cubic K3Sb, with the lattice vectors of K3Bi by optB88-vdW → calculated band gap 0.69 eV [measured: K3Sb (cubic, Fm-3m): band gap = 1.4 eV (p-type photocathode)]
Ni2GeSi (#26), (001) biaxial strain, ε = -3% by DFT-LDA → longest distance from Ni to its first shell of neighbours 2.768 Å, strain normal to the (001) plane 3.823 %
CuO (#131), (001) biaxial strain, ε = -2.4% by WC → volume 10.4 Å³ per atom [measured: unstrained CuO (C2/c): volume = 10.13 Å³/atom (diffraction)]
PbSnSTe (#160), (0001) biaxial strain, ε = +2.4% by DFT (PBE) → volume 31.0 Å³ per atom
Rb2PdCl6 (#225), with the lattice vectors of Cs2PdCl6 by DFT (PBE) (remark: without LO-TO splitting) → highest zone-center phonon frequency 317 cm⁻¹
Si3C5 (P-43m) by LAK → volume 9.2 Å³ per atom
MoReSe4, two-dimensional crystal, biaxial in-plane strain ε = +2% by SevenNet-0 (machine-learned potential) → energy relative to the unstrained cell 7.619 meV/atom, mean in-plane stress, positive in tension 1.819 N/m
Ba3HfZr2O9 (#123) by vdW-DF (remark: doubtful: it includes the strain energy of another functional's geometry) → formation energy -3.63 eV per atom